Calculated properties

With WC, we obtain for rock-salt cesium hydride a mean atomic volume of 30.8 Å^3/atom. Experimentally, it has a volume of 32.40 Å³/atom (diffraction). With LDA, we obtain for SnSi2C3 [I-4m2, tetragonal] (under biaxial strain of +1.2% in the (001) plane) a mean atomic volume of 11.8 Å^3/atom. Calculations on simple cubic germanium with PBE yield a mean atomic volume of 19.9 Å^3/atom. Measurements on Ge (Fd-3m) find a volume of 22.64 Å³/atom (298 K, diffraction). Calculations on V12AlSn3 intermetallic [Pmmm, orthorhombic] (under biaxial strain of +1.5% in the (100) plane) with PBE yield a mean atomic volume of 15.1 Å^3/atom.